{"formula": "Bi4PO4I", "sg": "C2/m, monoclinic", "case": "biaxial ε_∥ = -1%, (010) plane", "xc": "SevenNet-l3i5 (machine-learned potential)", "V/N [Å^3/atom]": 20}
{"formula": "alpha-Ga2O3", "xc": "GFN1-xTB (tight binding)", "V/N [Å^3/atom]": 10, "lab value": "Ga2O3 (C2/m): volume 10.44 Å³/atom (273 K, diffraction)"}
{"formula": "calcite-type MnCO3", "case": "biaxial ε_∥ = -1.5%, (10-10) plane", "xc": "MACE-MPA-0 (machine-learned potential)", "V/N [Å^3/atom]": 11, "lab value": "unstrained MnCO3 (R-3c): volume 10.32 Å³/atom (diffraction)"}
{"formula": "Pt4B3", "sg": "C2/c, monoclinic", "xc": "GGA-PBEsol", "V/N [Å^3/atom]": 12}
{"formula": "Al6Se7", "sg": "P21/m, monoclinic", "xc": "r2SCAN+rVV10", "V/N [Å^3/atom]": 21}
{"formula": "HfNb2VC4", "sg": "R3m", "case": "+0.5% biaxial strain in the (0001) plane", "xc": "MACE-MPA-0 (machine-learned potential)", "V/N [Å^3/atom]": 11}
{"formula": "Pb3HfSn2O9", "sg": "P4/mmm", "case": "at 2.5 GPa", "xc": "SevenNet-0 (machine-learned potential)", "V/N [Å^3/atom]": 14}
{"formula": "HfZr3O8", "sg": "Pmm2, orthorhombic", "xc": "SevenNet-0 (machine-learned potential)", "V/N [Å^3/atom]": 12}
{"formula": "LiBrF", "sg": "I4/mmm, tetragonal", "xc": "GGA-PBEsol", "V/N [Å^3/atom]": 17}
{"formula": "Mo4Cr4CN7", "sg": "P3m1", "xc": "GGA-PBE", "remark": "doubtful", "V/N [Å^3/atom]": 9}
{"formula": "Ni2HgSi", "sg": "P4/mmm", "case": "at 4 GPa", "xc": "GGA-PBE", "V/N [Å^3/atom]": 13}
{"formula": "zinc-blende GaP", "sg": "F-43m", "xc": "DFT-LDA", "V/N [Å^3/atom]": 20, "lab value": "volume 20.24 Å³/atom (diffraction)"}
{"formula": "WCrN2", "sg": "Pmm2, orthorhombic", "case": "uniaxial strain ∥ [010]: +2%", "xc": "MACE-MPA-0 (machine-learned potential)", "V/N [Å^3/atom]": 9}
{"formula": "VMoSr2O6", "sg": "P4/mmm, tetragonal", "xc": "DFT-LDA", "V/N [Å^3/atom]": 11}
{"formula": "Fe2SSe", "sg": "P4mm, tetragonal", "xc": "DFT-LDA", "V/N [Å^3/atom]": 16}
{"formula": "GaCuSTe", "sg": "I212121, orthorhombic", "case": "biaxial ε_∥ = -2.4%, (010) plane", "xc": "GGA-PBE", "V/N [Å^3/atom]": 23}